Computed values

When N3 Sr2 V1 in #15 is calculated with r2SCAN+rVV10, the ρ is 4.68 g/cc, the E_compound − E_competing phases is -207 meV/atom and the energy of cohesion is 5.28 eV per atom.
When the point defect Cᵢ in Al1 Cu1 Se4 Zn2 in #121 is calculated with the study of a defect in HSE06 (with r2SCAN's lattice and size correction), the donor level below the CBM (HSE06) is 1.43 eV, the HSE06 defect acceptor level above the VBM is 1.56 eV and the HSE06 trap depth of the deepest defect level, relative to the nearest band edge is 0.83 eV.
When Ag1 As2 Sm1 in #62 is calculated with RPBE, the CO adsorption energy using the revised PBE functional of Hammer, Hansen and Nørskov is -0.41 eV.
When Ge2 Hf1 O6 in #136 is calculated with r2SCAN+rVV10, the bulk elastic modulus is 245 GPa.
When Ti3C2Se2 in R-3m is calculated with r2SCAN, the ρ is 5.17 g/cc, the energy of cohesion is 5.94 eV per atom and the density of states at the Fermi energy is 0.365 per eV per atom.
We ran r2SCAN on Cs1 S8 V4 in #5 and found that its largest site-resolved magnetic moment is 1.33 μ_B and its magnetization is 0.00 T.
We ran HSE06 on stannite Cu₂HgSnSe₄ in #121 and found that its theoretical energy band gap is 0.35 eV. Experimentally, Cu2HgSnSe4 (I-42m) has a band gap of 0.17 eV (tetragonal).
When Mn1 Nb2 Te6 in #12 is calculated with r2SCAN, the ρ is 6.67 g/cc, the E_compound − E_competing phases is 42 meV/atom, the energy of cohesion is 3.77 eV per atom and the density of states at the Fermi energy is 0.49 per eV per atom.
We ran r2SCAN on Al2 Bi5 O12 in #12 and found that its elongation of the equilibrium morphology is 1.03, its flatness of the Wulff construction is 1.18, its Wulff area fraction of the main facet family is 19 %, its Wulff-averaged surface energy is 0.507 J m-2, its 5 nm particle formation energy is -1.615 eV per atom and its Wulff crystal sphericity is 0.93.
When La4 N3 in #166 is calculated with r2SCAN+D4, the bulk elastic modulus is 72 GPa.
When a (120)-oriented Ga8 Gd7 O24 Tm1 surface in #8 is calculated with r2SCAN, the surface formation energy is 1.39 J m-2.
We ran the study of a defect (r2SCAN+rVV10, against HSE06's band edges, with one trapped carrier's self-interaction removed) on the point defect Tl_Mg in Cd2 Mg1 Se4 Zn1 in #82 and found that its defect formation energy for a midgap Fermi level, minimized over the allowed atomic chemical potentials is 0.28 eV and its defect formation energy E_f (most stable site, EF at mid-gap, growth conditions favoring the defect) is 0.28 eV.
When the (112) surface of Sc2NiSi3 in Pmmn (no spin) is calculated with r2SCAN, the surface formation energy is 1.40 J m-2.
We ran r2SCAN on a (131)-oriented In3 Zn1 Zr2 surface in #65 (remark: on (131), with the saddle 0.11 eV below the gas) and found that its kinetic barrier to dissociative adsorption of NH₃ gas with the r2SCAN meta-GGA is 0.00 eV.
We ran r2SCAN+U on CuCdF4 in I4/mcm and found that its ρ is 5.73 g/cc and its E_compound − E_competing phases is -9 meV/atom.
When Cu2 S2 Sn1 Te1 in #44 is calculated with HSE06, the theoretical direct gap Eg^dir is 0.82 eV and the theoretical Eg^SOC is 0.81 eV.
When AgCd2AlSe4 in I-42m is calculated with G₀W₀@r2SCAN (with r2SCAN's spin-orbit coupling added), the theoretical lowest direct G₀W₀ quasiparticle gap including SOC is 2.01 eV and the theoretical G0W0+SOC direct–fundamental gap difference is 0.00 eV.
We ran PBEsol on AlTi₄N₃ MAX phase and found that its bulk elastic modulus is 212 GPa. Measurements on it find a bulk modulus of 185 GPa (sound velocities).
When Pt1 Rh2 Sn4 in #166 is calculated with r2SCAN, the bulk elastic modulus is 131 GPa.
We ran r2SCAN+rVV10 on Al1 As3 Ca3 in #62 and found that its G is 34 GPa and its tensile modulus is 85 GPa.
When a (101)-oriented Ni1 Sc1 Si1 surface in #62 is calculated with r2SCAN, the r²SCAN ΔE_ads(O) is -2.01 eV, the r²SCAN ΔE_ads(C) is 1.70 eV and the r2SCAN-calculated ΔΔE_ads(C − O) is 3.71 eV.
When yttrium hypocarbide electride in #166 is calculated with r2SCAN, the net spin moment is 0.09 μB/atom.
We ran RPBE on a (001)-oriented Al1 Cu1 Zr4 surface in #123 and found that its CO adsorption energy using the revised PBE functional of Hammer, Hansen and Nørskov is -3.47 eV.
When a (001)-oriented N2 Nb1 Sc1 surface in #123 is calculated with r2SCAN+rVV10, the surface formation energy is 1.84 J m-2.
We ran the study of doping limits (r2SCAN, against HSE06's band edges) on Cs2K4Zn2O5 in C2/m and found that its p-type doping limit relative to the valence band maximum is 0.30 eV.
We ran r2SCAN on Al2 Bi1 S4 in #126 and found that its net spin moment is 0.00 μB/atom.
When ordered Hf₀.₂₅Ti₀.₇₅N in #65 is calculated with LDA, the G is 201 GPa and the tensile modulus is 495 GPa.
When a (001)-oriented Cu2 Ga3 Mg1 surface in #99 is calculated with r2SCAN, the surface formation energy is 0.89 J m-2.
When a (111)-oriented O3 Sc1 V1 surface in #73 (on: cation) is calculated with r2SCAN+U (remark: with the H2O split), the energy change upon H₂O adsorption on a metal or metalloid ion is -1.84 eV and the adsorption energy difference (H₂O minus NH₃) at a metal or metalloid cation site is -0.85 eV.
We ran HSE06 on In1 O6 Y3 in #206 and found that its theoretical direct gap Eg^dir is 4.10 eV. Measurements on Y1.5In0.5O3 (alloy, Ia-3) find a band gap of 4.7 eV (film, UV-vis transmission).
When alpha-tetraphosphorus trisulfide in #62 is calculated with DD-r2SCANH, the Eg^dir − Eg (DD-r2SCANH) is 0.01 eV.
When Au1 K3 Na2 P2 in #194 is calculated with HSE06, the theoretical energy band gap is 1.27 eV.